Computed values

Q: What does LDA+U give for a neutral Zn interstitial in Zn6Cd2S5Se3 [P3m1, no. 156] (48-atom supercell) (remark: doubtful: the cells may differ in a second way, such as a distortion that only some of them made, so their differences needn't come from the stated change)?
A: The calculated widest gap near the Fermi level is 0.619 eV and the calculated gap between filled and empty levels is 0.000 eV.

Task: estimate the B3PW91 result for Na on the vanadium site (site 2 of 4) in V4SrO10 [P-1, no. 2] (site fraction 1/8) (remark: doubtful).
Answer: calculated widest gap near the Fermi level 2.149 eV

Task: estimate the HSEsol result for Cu substituting for Ca in CaSnO3 [R-3] (1 in 8) (remark: doubtful).
Answer: calculated widest gap near the Fermi level 2.762 eV
In the lab, undoped CaSnO3 (R-3) shows a band gap of 4.4 eV (powder, optical absorption).

Q: What does r2SCAN+rVV10 give for As on the Ge site in scheelite hafnium germanate (12.5% As-doped)?
A: The calculated widest gap near the Fermi level is 2.582 eV and the calculated gap between filled and empty levels is 0.481 eV.

Task: estimate the HSE06 result for Hf substituting for Lu in BaLu2O4 [Fd-3m] (25% Hf).
Answer: calculated widest gap near the Fermi level 4.213 eV and calculated gap between filled and empty levels 0.000 eV

Task: estimate the CAM-B3LYP result for zinc-blende cadmium telluride [F-43m, no. 216].
Answer: calculated widest gap near the Fermi level 3.985 eV and calculated gap between filled and empty levels 3.985 eV
Measurements on it find a band gap of 1.5 eV (sphalerite, at Γ).

Q: What does DD-r2SCANH give for a neutral missing O atom (next to 1 V) in V2SrO5 [P21/m, no. 11] (32-atom supercell)?
A: The calculated widest gap near the Fermi level is 2.124 eV, the calculated gap between filled and empty levels is 2.124 eV, the net spin moment of the cell is 2 μB and the largest spin moment on one atom is 1.922 μB.

Q: What does HSE06 give for Sr on the Na site in BeNaAs [P63/mmc, no. 194] (site fraction 1/8)?
A: The calculated widest gap near the Fermi level is 1.561 eV and the calculated gap between filled and empty levels is 0.000 eV.

Task: estimate the HSE06 result for a neutral missing P atom (site 1 of 4) in Al2InP3 [R3, no. 146] (48-atom supercell).
Answer: calculated widest gap near the Fermi level 1.655 eV, calculated gap between filled and empty levels 0.000 eV, net spin moment of the cell 1 μB and largest spin moment on one atom 0.084 μB

Q: What does HSE06 give for S on the O site (next to 1 Ga and 3 Sn) in GaSn2CuO4 [C2/m, no. 12] (site fraction 1/16)?
A: The calculated widest gap near the Fermi level is 1.826 eV and the calculated gap between filled and empty levels is 1.826 eV.

Task: estimate the r2SCANh result for silica [C2/c, no. 15].
Answer: calculated widest gap near the Fermi level 7.363 eV and calculated gap between filled and empty levels 7.363 eV
In experiments on SiO2 (amorphous), the band gap is 8.9 eV (approximate).

Q: What does HSE06 give for ScSrPO [Pmc21, no. 26]?
A: The calculated widest gap near the Fermi level is 2.228 eV and the calculated gap between filled and empty levels is 2.228 eV.